{"compound": "orthorhombic FePd₄Pt₃", "space_group": "Pmmn", "method": "r2SCAN", "energy of formation [eV/atom]": -0.1}
{"compound": "triclinic C₁₁H₁₀Br₂O₂", "space_group": "P-1", "method": "r2SCAN+rVV10", "energy of formation [eV/atom]": -0.2}
{"compound": "Li2LaIrH8", "space_group": "P-3", "method": "r2SCAN", "energy of formation [eV/atom]": -0.6}
{"compound": "tetragonal CaLa₂CoSn", "space_group": "P4/mmm", "method": "r2SCAN", "energy of formation [eV/atom]": -0.4}
{"compound": "La2Cu7Al12", "space_group": "P-3", "method": "r2SCAN", "energy of formation [eV/atom]": -0.3}
{"compound": "Pr2MoC2", "space_group": "P42/mnm", "method": "r2SCAN", "energy of formation [eV/atom]": -0.2}
{"compound": "YbCu4Ga8", "space_group": "I4/mmm", "method": "r2SCAN", "energy of formation [eV/atom]": -0.2}
{"compound": "NiGe2", "space_group": "Pnnm", "method": "r2SCAN", "energy of formation [eV/atom]": -0.1}
{"compound": "cubic MnFeIrAl", "space_group": "F-43m", "method": "r2SCAN", "energy of formation [eV/atom]": -0.5}
{"compound": "orthorhombic TlSc₂F₇", "space_group": "Cmmm", "method": "r2SCAN", "energy of formation [eV/atom]": -3.8}
{"compound": "trigonal Na₂CeAs₂", "space_group": "P-3m1", "method": "r2SCAN+rVV10", "energy of formation [eV/atom]": -1.0}
{"compound": "NaPuCl4", "space_group": "P4/mmm", "method": "r2SCAN+rVV10", "energy of formation [eV/atom]": -2.4}
{"compound": "hexagonal Zr₅Al₃", "space_group": "P6₃/mcm", "method": "r2SCAN", "energy of formation [eV/atom]": -0.4, "observed": "Zr5Al3 (I4/mcm): formation enthalpy -384 kJ/mol (Knudsen effusion)"}
{"compound": "monoclinic Fe₄O₃F₅", "space_group": "Pc", "method": "r2SCAN+U", "energy of formation [eV/atom]": -2.2}
{"compound": "trigonal LiCdScCl₆", "space_group": "P-31c", "method": "r2SCAN", "energy of formation [eV/atom]": -2.0}
{"compound": "orthorhombic TiNb₅Co₆", "space_group": "Immm", "method": "r2SCAN", "energy of formation [eV/atom]": -0.2}
{"compound": "Pd3Pb2Te2", "space_group": "Pmmn", "method": "r2SCAN", "energy of formation [eV/atom]": -0.4}
{"compound": "tetragonal Ag₁₅In₄Al", "space_group": "P4/mmm", "method": "r2SCAN", "energy of formation [eV/atom]": 0.0}
{"compound": "monoclinic Hf₂TiNi₂Pd₂As₄", "space_group": "Pm", "method": "r2SCAN", "energy of formation [eV/atom]": -0.8}
{"compound": "AuSnP2", "space_group": "C2/m", "method": "r2SCAN", "energy of formation [eV/atom]": -0.1}
{"compound": "monoclinic Ca₂SnBi₆", "space_group": "C2/m", "method": "r2SCAN+rVV10", "energy of formation [eV/atom]": -0.3}
{"compound": "C24H16Cl4Cu2FeN8", "space_group": "P-1", "method": "r2SCAN+rVV10", "energy of formation [eV/atom]": 0.0}
{"compound": "orthorhombic Ca₇GeN₆", "space_group": "Pbcn", "method": "r2SCAN", "energy of formation [eV/atom]": -1.0}
{"compound": "cubic LiIrAl₂", "space_group": "Fm-3m", "method": "r2SCAN", "energy of formation [eV/atom]": -0.8}
{"compound": "C17H12N2O", "space_group": "P-1", "method": "r2SCAN+rVV10", "energy of formation [eV/atom]": 0.0}
{"compound": "hexagonal Ti₃MnRh₂Al₃", "space_group": "P-62m", "method": "r2SCAN", "energy of formation [eV/atom]": -0.7}
{"compound": "monoclinic Na₂LiY₃Se₆", "space_group": "C2/m", "method": "r2SCAN+rVV10", "energy of formation [eV/atom]": -2.0}
{"compound": "monoclinic Mg₆CuIn₃", "space_group": "P2₁/m", "method": "r2SCAN", "energy of formation [eV/atom]": 0.0}
{"compound": "ScMg2Ag", "space_group": "Cmcm", "method": "r2SCAN", "energy of formation [eV/atom]": -0.1}
{"compound": "tetragonal La₂YFeSn", "space_group": "P4/mmm", "method": "r2SCAN", "energy of formation [eV/atom]": -0.3}
{"compound": "tetragonal Pd₆AgGe", "space_group": "P4/mmm", "method": "r2SCAN", "energy of formation [eV/atom]": -0.2}
{"compound": "monoclinic Mn₂Au₅", "space_group": "C2/m", "method": "r2SCAN", "energy of formation [eV/atom]": -0.3}